Computed values

We ran GW (G₀W₀@PBE) on hexagonal ZnTe (P63mc, hexagonal) and found that its computed E_g is 2.08 eV. Measurements on ZnTe (P63mc) find a band gap of 2.3 eV (nanostructure, micro-photoluminescence of single nanowires at room temperature).
We ran PBE0@PBE on ordered Ge1.5Si1.5N4 (P-6, hexagonal) and found that its computed E_g is 5.10 eV.
When Mg2Pd3O8 (P63mc, hexagonal) (+1.12% shear deformation between [1-100] and [0001]) is calculated with PBE0@PBE, the computed E_g is 3.21 eV.
We ran GGA-PBE on ordered Hf0.2Ti0.8Se2 (P-3m1, trigonal) (+2.4% biaxial strain in (0001), no Poisson relaxation) and found that its computed E_g is 0.00 eV.